Simulation summary

When Ag1 Ga1 Pd1 Pt1 (No. 139) (+2% equibiaxial strain in (001)) is calculated with MACE-MPA-0 (machine-learned potential), the volume is 16.0 Å³/atom.
We ran HISS on Co1 Fe1 Ni2 (No. 123) (-2% equibiaxial strain in (001)) (remark: doubtful: it relaxed to a cell whose proportions differ from the given one's by over 8%) and found that its volume is 11.3 Å³/atom.
We ran r²SCAN+D3(BJ) on CuH2N (P-421m) and found that its volume is 7.4 Å³/atom.
When Ag4 Br1 Cl3 (No. 121) is calculated with MACE-MPA-0 (machine-learned potential), the volume is 29.0 Å³/atom.
We ran MS-B86bl on MgCd4Se2Te3 (I-4m2) and found that its volume is 32.5 Å³/atom.
We ran r²SCAN+D4 on Cu2 S3 Si1 (No. 44) and found that its volume is 17.2 Å³/atom.
When Nb5Al3 (Cmmm) is calculated with HSE, the volume is 17.0 Å³/atom.
When C54 TiSi$_{2}$ (No. 70) (ε_[001] = +2.4%, uniaxial) is calculated with GGA-PBEsol, the volume is 14.0 Å³/atom. Measurements on unstrained TiSi2 (Fddd) find a volume of 14.14 Å³/atom (diffraction).